Ru2TiTa [Pmma, no. 51] (+0.5% biaxial strain in the (010) plane) was studied in r2SCAN, where its volume equals 15 Å³/atom.

WZnO4 [I41/a, no. 88] was studied in PBEsol, where its volume equals 11 Å³/atom. In experiments on WZnO4 (P2/c), the volume is 11.03 Å³/atom (diffraction).

RuO2 [C2/m, no. 12] (+0.5% biaxial strain in the (001) plane) was studied in MACE-MPA-0 (machine-learned potential), where its volume equals 12 Å³/atom. As measured, unstrained RuO2 (P42/mnm) has a volume of 10.45 Å³/atom (diffraction).

Ga2ZnNa [Cmcm, no. 63] was studied in MACE-MPA-0 (machine-learned potential), where its volume equals 19 Å³/atom.

Within GFN1-xTB (tight binding), Ag5FCl4 [I4/mmm, no. 139] (-1.2% biaxial strain in the (001) plane) is found to have a volume of 22 Å³/atom.

Within HSE06, GaInRb2As2O [Cm, no. 8] (at 1 GPa) is found to have a volume of 26 Å³/atom.

Within r2SCAN, L12 AlNi3 is found to have a volume of 11 Å³/atom.

PbPtDy [F-43m, no. 216] was studied in MS-B86bl (remark: not the ground state), where its volume equals 25 Å³/atom.

Within PBEsol, Nb2BaO6 [Pmma, no. 51] (+0.8% biaxial strain in the (010) plane) is found to have a volume of 14 Å³/atom. As measured, unstrained Nb2BaO6 (P21/c) has a volume of 13.86 Å³/atom (diffraction).

Within r²SCAN+D3(BJ), ordered SnS1.5Te0.25Se0.25 [Pm, no. 6] is found to have a volume of 26 Å³/atom.

Mo9Ta3W4 [Pm-3m, no. 221] was studied in PBEsol, where its volume equals 16 Å³/atom.

Au3Y4Sb [I4/mmm, no. 139] was studied in LDA, where its volume equals 23 Å³/atom.

Within PBEsol, Cd2MgTe3 [C2, no. 5] is found to have a volume of 30 Å³/atom.

Within r²SCAN+D3(BJ), La3TiO4Cl5 [Pnma] (-3% biaxial strain in the (100) plane) is found to have a volume of 19 Å³/atom.

Within WC, beta-MoGe2 [I4/mmm] (+2.4% biaxial strain in the (100) plane) is found to have a volume of 15 Å³/atom. In the lab, unstrained MoGe2 (Pnma) shows a volume of 15.65 Å³/atom (diffraction).

CdCaO2 [P4/mmm, no. 123] was studied in r2SCAN, where its volume equals 13 Å³/atom.